Simulation summary

HfGeW2Si2 (Amm2) was studied in DFT-r2SCAN, where its cell volume per atom equals 15 Å^3/atom.

AgCu2GaTe4 (I-42m, No. 121) was studied in DFT-PBEsol, where its cell volume per atom equals 27 Å^3/atom.

Within DFT-PBEsol, MnFe5PtCo (Amm2, No. 38) (at 2.5 GPa) is found to have a cell volume per atom of 12 Å^3/atom.

Within DFT-PBEsol, cubic BaNbO3 (at 6 GPa) is found to have a cell volume per atom of 13 Å^3/atom. When BaNbO3 (Pm-3m) at ambient pressure is measured, the volume is 13.18 Å³/atom (diffraction).